[DFT-r2SCAN] AuLaSn (P6₃mc), -2% (0001) biaxial strain (remark: without LO-TO splitting): top zone-centre optical mode = 168 cm-1
[PET-OMat-S (machine-learned potential)] CoNi₄Pd (Cmmm), +1.5% (001) biaxial strain (remark: without LO-TO splitting): top zone-centre optical mode = 257 cm-1
[DFT-PBEsol] InAl2AsSb2 (P3m1) (remark: without LO-TO splitting): top zone-centre optical mode = 323 cm-1
[MACE-MPA-0 (machine-learned potential)] TaAlW6 (P4/mmm) (remark: without LO-TO splitting): top zone-centre optical mode = 279 cm-1
[DFT-r2SCAN] Cd₃Se₂Te (P3m1), +1.5% (0001) biaxial strain (remark: without LO-TO splitting): top zone-centre optical mode = 191 cm-1
[DFT-PBEsol] Cd₃S₃TeZn (P3m1), -1.5% (0001) biaxial strain (remark: without LO-TO splitting): top zone-centre optical mode = 320 cm-1
[r²SCAN+D3(BJ)] HfZrTiS6 (Cm), +2.4% uniaxial strain along [010] (remark: without LO-TO splitting): top zone-centre optical mode = 352 cm-1
[DFT-PBEsol] Hg2Cd2Se3Te (Pm), +0.75% biaxial strain in the (100) plane (remark: without LO-TO splitting): top zone-centre optical mode = 184 cm-1
[HISS] AgCu₂Ir (P4/mmm), 2.5 GPa (remark: without LO-TO splitting): top zone-centre optical mode = 226 cm-1
[DFT-PBEsol] wurtzite CdS (P63mc), -2% uniaxial strain along [0001] (remark: without LO-TO splitting): top zone-centre optical mode = 298 cm-1 [lab value: CdS (F-43m): highest zone-centre phonon = 246 cm⁻¹ (film, 4.1 nm, 100 K, in situ resonant Raman)]
[DFT-PBEsol] Mn₂Ti (I4/mmm) (remark: without LO-TO splitting): top zone-centre optical mode = 327 cm-1
[DFT-r2SCAN] Ag₂CdSe₃SiTe (Cm), +1.5% (100) biaxial strain (remark: without LO-TO splitting): top zone-centre optical mode = 390 cm-1
[r²SCAN+rVV10] HfV2S2Se4 (P3m1) (remark: without LO-TO splitting): top zone-centre optical mode = 343 cm-1
[DFT-PBEsol] Ti3Co (P63/mmc), on the lattice of Ti3Ga (remark: without LO-TO splitting): top zone-centre optical mode = 301 cm-1
[rVV10] As₃ScSe₆ (R3m), same cell size and shape as ScSb₃Se₆ (remark: without LO-TO splitting): top zone-centre optical mode = 240 cm-1
[DFT-HSE06] AlCuPt₂ (Fm3̄m) (remark: without LO-TO splitting): top zone-centre optical mode = 272 cm-1
[DFT-PBEsol] Ag₂GeMgO₄ (I4̄) (remark: without LO-TO splitting): top zone-centre optical mode = 737 cm-1
[DFT-r2SCAN] C₂GeSc₆Si (Fm3̄m), -1.6% (001) biaxial strain (remark: without LO-TO splitting): top zone-centre optical mode = 626 cm-1
[DFT-r2SCAN] Rb2NiBr5 (I4mm) (remark: without LO-TO splitting): top zone-centre optical mode = 274 cm-1
[WC] GeNaSb (P3m1) (remark: without LO-TO splitting): top zone-centre optical mode = 221 cm-1
[DFT-PBEsol] AlMn (Pm3̄m), +2% biaxial strain in (111), no Poisson relaxation (remark: without LO-TO splitting): top zone-centre optical mode = 342 cm-1
[SevenNet-l3i5 (machine-learned potential)] NbO₆Pb₂Sc (R3̄) (remark: without LO-TO splitting): top zone-centre optical mode = 747 cm-1
[DFT-HSE06] CoGa₅La (P4/mmm) (remark: without LO-TO splitting): top zone-centre optical mode = 232 cm-1
[MACE-MPA-0 (machine-learned potential)] GaNiSc₂ (P4/mmm) (remark: without LO-TO splitting): top zone-centre optical mode = 209 cm-1